Calculated properties

r2SCAN+rVV10 run on LiCu2TaTe4 in P-42m finished: theoretical smallest direct gap = 1.29 eV
r2SCAN+rVV10 run on Pb2HgCl6 in P-1 finished: mass per unit volume = 5.94 g/cc, energy relative to competing phases = 21 meV/atom, atomization energy per atom = 2.88 eV atom⁻¹
HSE06 hybrid DFT run on Cs2AuP in Cmcm finished: theoretical smallest direct gap = 1.43 eV
r2SCANh run on Sr2MnO4F2·H2O in P-42_1m finished: energy gap at the r²SCANh level = 1.44 eV, Eg,dir − Eg (r2SCANh) = 0.08 eV
diffusion Monte Carlo on cohesion (with LDA's fixed nodes) run on paratellurite (tellurium(IV) oxide) finished: atomisation energy per atom calculated with diffusion QMC = 3.52 eV atom⁻¹; vs experimental value: cohesive energy = 3.57 eV per atom (heats of formation)
r2SCAN meta-GGA run on Fe2(NH3)2S3 in Cm finished: theoretical band-gap energy = 1.4 eV
r2SCAN meta-GGA run on TiMoSn in P63/mmc finished: mass per unit volume = 8.36 g/cc, energy relative to competing phases = 164 meV/atom, atomization energy per atom = 4.61 eV atom⁻¹, DOS(EF) = 0.72 per eV per atom
r2SCAN meta-GGA run on YMnPt in P4/nmm finished: mass per unit volume = 9.28 g/cc, energy relative to competing phases = 15 meV/atom, atomization energy per atom = 5.23 eV atom⁻¹, DOS(EF) = 0.64 per eV per atom
GGA-PBEsol run on TlAuTe in P2_13 finished: mass per unit volume = 10.01 g/cc
r2SCAN+U run on CdI2-type cobalt(IV) oxide, element: Li finished: mean binding energy of lithium atoms occupying interstitial voids = 4.31 eV atom⁻¹, mean lithium intercalation potential = 4.31 V, ΔV/V0 on Li insertion = 1.3 %, inserted Li per f.u. = 1, decomposition energy after filling with lithium (negative if stable) = -58 meV/atom
r2SCAN+rVV10 run on SrCu2O3 in I41/amd finished: largest site-resolved magnetic moment = 0.48 μ_B, magnetization = 0.00 T, lowest energy among non-FM spin configurations, referenced to FM = -83 meV per magnetic atom
r2SCAN meta-GGA run on fluorite-type niobium dihydride finished: E_form = -0.3 eV atom⁻¹
r2SCAN+rVV10 run on Ac2CuSnO6 in P21/c finished: theoretical smallest direct gap = 0.80 eV
HSEsol run on Mg2ZnP2 in P2_1/c finished: total magnetic moment per atom = 0.0 Bohr magnetons per atom
r2SCAN meta-GGA run on Mn6OsIr6 in I4/mmm finished: mass per unit volume = 15.50 g/cc, energy relative to competing phases = 66 meV/atom, atomization energy per atom = 5.77 eV atom⁻¹, DOS(EF) = 0.57 per eV per atom
PBE0 run on Na2LiAlF6 in Fm-3m finished: theoretical band-gap energy = 9.8 eV
r2SCAN+rVV10 run on CuNbI6 in P1 finished: mass per unit volume = 5.44 g/cc, energy relative to competing phases = 12 meV/atom, atomization energy per atom = 2.89 eV atom⁻¹
GGA-PBE run on Nb6Mn6Ge in R-3m finished: mass per unit volume = 8.43 g/cc, energy relative to competing phases = 51 meV/atom, atomization energy per atom = 5.47 eV atom⁻¹, DOS(EF) = 1.04 per eV per atom
GGA-PBE run on NiCoO2 in R-3m finished: total magnetic moment per atom = 0.0 Bohr magnetons per atom
GGA-PBE run on KMnCrF6 in P4/nmm finished: volume per atom = 15 Å³/atom
r2SCAN meta-GGA run on NbNiPt in Ama2, nonmagnetic calculation finished: E_form = -0.5 eV atom⁻¹
r2SCAN meta-GGA run on CaBeSi in P6_3/mmc finished: mass per unit volume = 2.25 g/cc, energy relative to competing phases = 27 meV/atom, atomization energy per atom = 3.91 eV atom⁻¹, DOS(EF) = 0.21 per eV per atom
GGA-PBE run on Hf3Co7Be2 in R-3m finished: volume per atom = 12 Å³/atom
GGA-PBE run on ScMoF6 in P4/mmm finished: E_form = -3.1 eV atom⁻¹
r2SCAN meta-GGA run on Ta3Be2SiC in Fd-3m, nonmagnetic calculation finished: volume per atom = 13 Å³/atom
HSE06 hybrid DFT run on K2CeAg2S4 in C2/m finished: theoretical smallest direct gap = 1.65 eV
r2SCAN+U run on ZnNiF5 in C2 finished: mass per unit volume = 4.70 g/cc, energy relative to competing phases = 46 meV/atom
r2SCAN meta-GGA run on bcc chromium metal finished: volume per atom = 13 Å³/atom; vs experimental value: volume = 11.99 Å³/atom (diffraction)
GGA-PBE run on Y3Pt4In4 in Immm finished: E_form = -0.9 eV atom⁻¹
r2SCAN meta-GGA run on BaMnIn2O5 in I4/mcm finished: total magnetic moment per atom = 0.0 Bohr magnetons per atom
r2SCAN meta-GGA run on wolframite indium orthotantalate in P2/c finished: mass per unit volume = 8.24 g/cc, energy relative to competing phases = -58 meV/atom, atomization energy per atom = 6.25 eV atom⁻¹
r2SCAN meta-GGA run on CaPd2AuBi in P4/nmm finished: incompressibility = 83 GPa